Simulation summary

When PtCoO2 (R-3m) is measured, the highest zone-centre phonon is 728 cm⁻¹ (delafossite, A1g, highest of Raman-active modes only, Raman scattering). Within HSE06 hybrid DFT, PtCoO2 (R-3m) (remark: without LO-TO splitting) is found to have an ω_max(Γ) of 776 1/cm.
Within MACE-MPA-0 (machine-learned potential), CoNiGe4 (R-3m) (at 5 GPa) is found to have a lowest optical phonon frequency at Γ (imaginary shown as negative) of 71.84 1/cm.
Ga3In3S3Te2Se (P31m, No. 157) was studied in rev-vdW-DF2, where its theoretical Eg^dir equals 0.366 eV.
NbLaBa2O6 (I4/m, No. 87) (uniaxially strained by -0.8% along [100]) was studied in PET-OMAD-S (machine-learned potential) (remark: without LO-TO splitting), where its ω_max(Γ) equals 737 1/cm.
MgNi2Nb (P4/mmm, No. 123) was studied in DFT-LDA, where its DOS within ~0.2 eV of EF equals 0.759 states/eV per atom and its average electron speed at the Fermi level equals 3.165 10⁵ m/s.
Sn6Se2TeS3 (C2, No. 5) was studied in PET-MAD-S 1.6 (machine-learned potential) (remark: doubtful: the cell and its end members may not have kept one structure), where its Sn3SeTe2–Sn3SeS2 mixing energy (Immm endmembers as reference) equals 6.921 meV atom⁻¹.
AlIn2Y2N5 (R-3m, No. 166) was studied in HSE06 hybrid DFT, where its crystallographic density Dx equals 6.747 g/cm³, its mean nearest-neighbour distance equals 2.296 Å, its length of lattice vector a equals 3.299 Å, its lattice constant c equals 39.51 Å and its average distance from the In site to its 6 nearest neighbors equals 2.328 Å.
InLa2SrN (P4/mmm, No. 123) was studied in HSE06 hybrid DFT, where its theoretical band gap equals 0.00 eV.
Within HSE06 hybrid DFT, GaCsSe2 (C2/c, No. 15) (at 1 GPa) is found to have a theoretical Eg^dir of 3.700 eV.
Within HISS+SOC, HgK2SiS4 (I-42m, No. 121) is found to have an average volume per atom of 27.6 Å3/atom.
Within Stillinger-Weber (force field), ordered CdS0.6Te0.4 (Imm2, No. 44) is found to have a modulus of rigidity (Hill average) of 29.24 GPa, a Young's modulus (Voigt–Reuss–Hill average) of 73.82 GPa, a Hill-averaged Poisson ratio of 0.262, a longitudinal wave speed cL in a polycrystal of 4.107 km/s, a vt (polycrystal) of 2.331 km/s and a Debye temperature from elastic constants of 253.5 K.
Ni3InSn2 (P6/mmm) was studied in GGA-PBEsol, where its lowest optical phonon frequency at Γ (imaginary shown as negative) equals 83.10 1/cm.
Within r2SCAN meta-GGA, AlKRbF5 (Pmmm, No. 47) is found to have a formation enthalpy of -3.52 eV atom⁻¹.
Within N12-SX, HfSnO4 (Cmmm) (at 9 GPa) is found to have a theoretical band gap of 4.69 eV.
In the lab, Zr2Ni2Sn (P4/mbm) shows a volume of 17.05 Å³/atom (diffraction). Within rev-vdW-DF2, Zr2Ni2Sn (Cmmm) is found to have an average volume per atom of 17.5 Å3/atom.
Within HISS, Hf2GaN (P63/mmc) (+1% uniaxial strain along [1-100]) is found to have a DOS within ~0.2 eV of EF of 0.254 states/eV per atom, a strain-induced change in total energy of 1.337 meV atom⁻¹ and an applied uniaxial stress (σ > 0 for tension) of 2.767 GPa.